At the r2SCAN+rVV10 level, rock salt NdSb (remark: 4f moments left out) shows a magnetic moment per atom of 0.00 μB per atom. Experiment gives it a saturation moment per atom of 1.405 μB (single crystal, in a saturating field, 1.8 K, high-field magnetization).